r²SCAN+rVV10 predicts that BiIPt (space group P4/nmm, No. 129) has a formation energy of -0.27 eV per atom.
r²SCAN+rVV10 predicts that F5ISbSr (space group P2_1/c, No. 14) has a density of 4.59 g/cm³ and a cohesive energy of 4.17 eV/atom.
r²SCAN predicts that Tc2B2C (space group P63/mmc) has a density of 8.23 g/cm³, an energy above competing phases of 42 meV/atom, a cohesive energy of 6.79 eV/atom and a states at Fermi level of 0.23 per eV per atom.
HSE gives ClH2LaS2 (space group P2_1/m, No. 11) a computed least direct gap of 3.77 eV.
r²SCAN gives ThCo2Si2 (space group I4/mmm) a net magnetic moment of 0.29 μB per atom.
r²SCAN with spin-orbit coupling gives BiHNa4 (space group P-6, No. 174) an inversion energy by r2SCAN (negative if inverted) of 0.83 eV.
rev-vdW-DF2 gives F4Li2Zn (space group I-42m, No. 121) a net magnetic moment of 0.00 μB per atom.
r²SCAN gives AgCsO2 (space group Cmcm, No. 63) a holes' distance to the next band at their edge of 0.09 eV, an electrons' least distance to the next band, among the states near their edge of 0.00 eV, a holes' least distance to the next band, among the states near their edge of 0.00 eV, a distance from the electrons' edge to the other spin's of 0.00 eV and a distance from the holes' edge to the other spin's of 0.00 eV.
r²SCAN with independent particles and HSE06's gap, at 589 nm gives Al2SrTe4 (space group I422, No. 97) a birefringence at 589 nm, if that lies below the direct gap of 0.248 and a refractive index at 589 nm, if that lies below the direct gap of 2.77.
r²SCAN predicts that O21Sc16 (space group P-1, No. 2) has an energy above competing phases of 39 meV/atom.
HSE gives Ba2CuF2Sb (space group R3m, No. 160) a computed band gap of 0.75 eV.
r²SCAN predicts that CsAl2Ge3SiTe2 (space group Amm2) has a net magnetic moment of 0.00 μB per atom.
r²SCAN+rVV10 gives Cs3SbSe3 (space group P2_13, No. 198) a frequency of the strongest Raman line of 217 cm⁻¹, a scattering efficiency of the strongest Raman line above 50 cm⁻¹ of 460.9 10⁻⁹ per cm and steradian, a scattering efficiency of all the Raman lines above 50 cm⁻¹, longitudinal ones aside of 1446.0 10⁻⁹ per cm and steradian, a share of the strongest Raman line in the spectrum's area of 32 % and a highest vibration at Γ, without the longitudinal shift of 220 cm⁻¹.
r²SCAN+rVV10 predicts that O6RbTe2Tl3 (space group P2_1, No. 4) has a computed band gap of 2.48 eV.
r²SCAN+rVV10 gives Br3ClZn (space group Pmma, No. 51) a lowest optical vibration at Γ of -19 cm⁻¹ and a highest vibration at Γ, with the longitudinal shift of 281 cm⁻¹.
HSE gives Cs2O13Ti6 (space group C2/m, No. 12) a computed least direct gap of 4.46 eV, a density of 4.50 g/cm³ and an energy above competing phases of 11 meV/atom.
r²SCAN gives Ca4KS12Ta3 (space group I-42d, No. 122) a formation energy of -1.63 eV per atom.
r²SCAN+D4 gives CuI (space group P-3m1) (no spin) a computed least direct gap of 2.14 eV. Experiment gives CuI (F-43m) a band gap of 2.95 eV (298 K).
GGA-PBEsol predicts that NiZn (space group Pmma) has a phonon-limited resistivity at 300 K along the best direction of 4.98 μΩ cm, a ratio of the highest to the lowest resistivity by direction of 1.28, a phonon-limited resistivity at 77 K by Ziman's formula of 0.87 μΩ cm, a rise of the phonon-limited resistivity with temperature at 300 K of 0.361 % per K, a Drude lifetime of the electrons at 300 K of 27.0 fs and a plasma energy in PBEsol of 5.75 eV.
r²SCAN predicts that CuHfNaS2Se (space group Cmcm, No. 63) has a density of 5.53 g/cm³, an energy above competing phases of 16 meV/atom and a cohesive energy of 4.63 eV/atom.
r²SCAN+rVV10 predicts that LiBa2CuAs2 (space group P-6m2) has a density of 5.35 g/cm³, an energy above competing phases of 27 meV/atom and a cohesive energy of 3.75 eV/atom.
r²SCAN gives In2LiPd (space group Fm-3m, No. 225) a net magnetic moment of 0.00 μB per atom.
r²SCAN predicts that magnesium orthostannate (space group R3m, No. 160) has a volume of 11.4 Å³ per atom.
r²SCAN gives alpha-PbO2-type tin dioxide a volume of 11.9 Å³ per atom. Measurements on SnO2 (P42/mnm) find a volume of 11.92 Å³/atom (diffraction).